Calculated properties

Q: What does DFT (r2SCAN) give for Pb4BeSSe4 [R3m]?
A: The theoretical smallest direct gap is 1.476 eV.

Measurements on unstrained Ta2O5 (Amm2) find a band gap of 4.0 eV (powder, diffuse reflectance).
Q: What does hybrid DFT (HSE06) give for Ta2O5 [Cmmm] ((001) in-plane biaxial strain of -1%)?
A: The theoretical smallest direct gap is 4.184 eV.

Task: estimate the r2SCAN0 result for HgCaI2 [R-3m].
Answer: theoretical smallest direct gap 5.132 eV

Q: What does WC give for SiZr2TiO8 [Cmm2]?
A: The theoretical smallest direct gap is 2.239 eV.